Simulation summary

Task: estimate the DFT-PBEsol result for SnSi3Ge4 (Amm2) (+2.4% uniaxial strain along [010], other dimensions held).
Answer: ⟨dNN⟩ 2.450 angstrom, minimum first-shell distance around Ge 2.411 angstrom and maximum distance from Ge to its first-shell neighbors 2.607 angstrom

Measurements on PbCu2O2 (C2/c) find a band gap of 1.7 eV (powder, optical measurement).
Q: What does DFT-HSE06 give for PbCu2O2 (C2/c)?
A: The computed direct gap Eg,dir is 1.708 eV.

Q: What does DFT-r2SCAN give for SnInCu (I4mm) (at a pressure of 2 GPa)?
A: The volumetric change is -3.179 %.

Q: What does DFT-PBE give for GaIn2BSb4 (R3m)?
A: The volume per atom is 30.2 A^3/atom.

Q: What does rev-vdW-DF2 give for InCaNH2 (P-6m2) (at a pressure of 3 GPa)?
A: The volumetric change is -14.52 %.

Task: estimate the r²SCAN+D4 result for MgCu2SiO4 (P-3m1) (at a pressure of 9 GPa) (remark: doubtful).
Answer: density of electronic states g(E) within roughly 0.2 eV on either side of the Fermi level 0.248 states/eV per atom

Q: What does optB88-vdW give for Pt3SSe3Te2 (P3m1)?
A: The computed energy gap is 0.00 eV.

Task: estimate the MACE-MPA-0+D3(BJ) (machine-learned potential) result for Zn2CaP2 (P-3m1) ((10-10) plane strained biaxially by +3%).
Answer: frequency of the lowest Γ-point optical mode (negative values denote imaginary frequencies) 85.61 1/cm

Task: estimate the PET-MAD-S 1.6 (machine-learned potential) result for anatase TiO2 ((001) plane strained biaxially by +3%).
Answer: frequency of the lowest Γ-point optical mode (negative values denote imaginary frequencies) -35.84 1/cm

Q: What does DFT-PBEsol give for SnAgLi2 (F-43m)?
A: The density of electronic states g(E) within roughly 0.2 eV on either side of the Fermi level is 0.273 states/eV per atom and the mean Fermi velocity ⟨vF⟩ is 9.901 10⁵ m/s.

Task: estimate the DFT-r2SCAN result for alpha-Ga2O3 (R-3c) (+1% [0001] uniaxial strain).
Answer: avg. transverse strain εT -0.226 %

When Sn (β-Sn, I41/amd) is measured, the highest zone-centre phonon is 126.6 cm⁻¹ (Γ5 mode, zero-pressure value of fit to pressure data, Raman spectroscopy).
Task: estimate the PET-OMAD-S (machine-learned potential) result for hexagonal diamond Sn (remark: without LO-TO splitting).
Answer: maximum zone-center phonon frequency (no LO-TO splitting) 181 1/cm

Task: estimate the DFT-PBEsol result for a sheet of InS (cell parameters taken from InSe).
Answer: ⟨dNN⟩ 2.551 angstrom, thickness between the outermost atoms 4.986 angstrom and average S-site bond length (3 nearest neighbors) 2.551 angstrom

Task: estimate the DFT-PBEsol result for AlGaSc2O6 (P-6m2) (under biaxial strain of -3.6% in the (0001) plane, other dimensions fixed).
Answer: directionally averaged hole effective mass (harmonic mean) 1.176 m_0 and direction-averaged in-plane stress σip (positive for tension) -20.56 GPa

Task: estimate the DFT (LDA) result for MoWSe2Te2 (P-6m2) (under biaxial strain of +2.4% in the (0001) plane, other dimensions fixed).
Answer: computed direct gap Eg,dir 0.351 eV

Task: estimate the DFT (LDA) result for RuNiGeSi (Pmn21).
Answer: E_form -0.49 eV/atom

Q: What does DFT-PBE give for Ti2Co3Si4 (P-3m1)?
A: The density of electronic states g(E) within roughly 0.2 eV on either side of the Fermi level is 0.688 states/eV per atom.

Task: estimate the GW (G0W0@PBE) result for ordered Ge0.5Si0.5O2 (Pmn2_1).
Answer: computed energy gap 5.38 eV

Q: What does DFT-PBEsol give for TaLaSn2O6 (C2/m)?
A: The volume per atom is 15.3 A^3/atom.

Task: estimate the DFT-r2SCAN result for ZrHfCaBaO6 (I-4) (under biaxial strain of +1% in the (100) plane, other dimensions fixed).
Answer: conduction-band effective mass 1.17 m_0

Task: estimate the r²SCAN+rVV10 result for rock-salt HfC (Fm-3m).
Answer: volume per atom 12.4 A^3/atom

Q: What does DFT-PBEsol give for ordered W0.25Mo0.75O2 (Cmmm)?
A: The density of electronic states g(E) within roughly 0.4 eV on either side of the Fermi level is 0.310 states/eV per atom.

Q: What does DFT-PBE give for cubic Sb2Pb2O7 (uniaxial strain ∥ [110]: +2%, transverse dimensions constant)?
A: The ⟨dNN⟩ is 2.139 angstrom, the minimum first-shell distance around Pb is 2.291 angstrom and the maximum distance from Pb to its first-shell neighbors is 2.444 angstrom.

Task: estimate the DFT-PBEsol result for L21 SnMgNi2.
Answer: B0 129 GPa